First-principles data

Crystal	Space group	System	Functional	Remark	Result	lab value
rock-salt silver fluoride	-	-	DFT (PBEsol)	-	volume 14.6 Å³/atom	volume 14.89 Å³/atom (diffraction)
TiSnSe4	P3m1	+2% biaxial strain in the (0001) plane	PET-MAD-S 1.6+D3(BJ) (machine-learned potential)	-	volume 24.9 Å³/atom	-
tin disulfide	-	two-dimensional crystal, uniaxial strain of +1.6% parallel to the shortest primitive vector, no Poisson relaxation	HSE06@PBE	-	calculated band gap 2.29 eV	-
perovskite potassium tantalate	-	(001)-plane biaxial strain: -2%	DFT (PBEsol)	doubtful	lowest optical phonon at the zone centre (negative if imaginary) -143.1 cm⁻¹	-
Ta2CN	P-6m2	-	SCAN	-	density of states within about 0.2 eV of the Fermi level 0.468 states/eV per atom; mean Fermi velocity 4.234 10⁵ m/s	-
monoclinic Pd₅Pt₃Si₈	Cm	-	DFT (PBE)	-	mean distance from the Pd site to its first shell of neighbours 2.666 Å	-
orthorhombic tantalum pentoxide	Pmm2	-1% [100] uniaxial strain	MACE-MPA-0 (machine-learned potential)	doubtful	energy relative to the unstrained cell 2.580 meV/atom; uniaxial stress, positive in tension -5.910 GPa	-
tetragonal MnCuSb	I-4m2	-	DFT (PBE)	-	density of states within about 0.4 eV of the Fermi level 0.376 states/eV per atom; largest spin moment on one atom 3.941 μB	MnCuSb (cubic half-Heusler, F-43m): ordered moment 3.95 μB (for Mn)
tetragonal GeSb₂Se₄	I-4m2	-	AM05	-	formation energy -0.17 eV/atom	-
SiGe	Pmma	-	DFT (PBE)	-	shear modulus (Hill average) 55.42 GPa; Young's modulus (Hill average) 133.3 GPa; Poisson's ratio (Hill average) 0.203; Vickers hardness (empirical estimate) 8.369 GPa; longitudinal speed of sound in a polycrystal 6.244 km/s	-
2H-copper aluminum oxide	P6₃/mmc	-1.5% [0001] uniaxial strain	rigid-ion Morse (force field)	without LO-TO splitting	highest zone-center phonon 1042 cm-1	unstrained CuAlO2 (rhombohedral delafossite, R-3m): highest zone-centre phonon 767.2 cm⁻¹ (Raman spectroscopy)
ScCuZr2O6	I-42m	-	RPBE	doubtful: it includes the strain energy of another functional's geometry	formation energy -2.49 eV/atom	-
monoclinic TiZr₃N₂	Pm	-	DFT (PBE)	-	density of states within about 0.4 eV of the Fermi level 0.532 states/eV per atom; energy relative to the Amm2 order 0.003 meV/atom	-
CsSnClIBr	P4/mmm	+2.4% uniaxial strain along [100], other dimensions held	r2SCAN meta-GGA	-	mean distance to the nearest neighbour 3.141 Å; shortest distance from Sn to its first shell of neighbours 2.719 Å; longest distance from Sn to its first shell of neighbours 3.121 Å	-
tetragonal MoGeSi	I4mm	-0.75% [001] uniaxial strain	DFT (PBEsol)	-	volume 14.0 Å³/atom	-
monoclinic NbTaNa₆O₁₆	C2	-	DFT (PBE)	-	formation energy -1.38 eV/atom	-
BiSnSbTe₄	-	two-dimensional crystal, uniaxially strained in-plane by +1%, normal to a shortest lattice vector	DFT-LDA	-	hole mass (harmonic mean over directions) 0.690 m_e	-
L10 NiFe	P4/mmm	-	DFT (PBE)	-	volume 11.4 Å³/atom	volume 11.49 Å³/atom (diffraction)
orthorhombic barium titanate	Amm2	-	HSEsol	-	calculated smallest direct gap 3.939 eV	BaTiO3 (P4mm): smallest direct gap 3.05 eV (298 K, optical absorption)
CdI2-type hafnium diselenide	-	-	PBE+D3(BJ)	-	volume 24.2 Å³/atom	-
monoclinic CoMgGe₂N₄	Cm	-	MACE-MPA-0 (machine-learned potential)	-	lowest optical phonon at the zone centre (negative if imaginary) -208.6 cm⁻¹	-
alpha-Ga2O3	R-3c	-	DFT (PBEsol)	-	calculated band gap 2.31 eV	band gap 5.1 eV (α, corundum)
PdCuAl4	P4/mmm	-	DFT (PBE)	-	volume 17.1 Å³/atom	-
FeCo3Ni	Cm	-	EAM (force field)	without LO-TO splitting	highest zone-center phonon 294 cm-1	-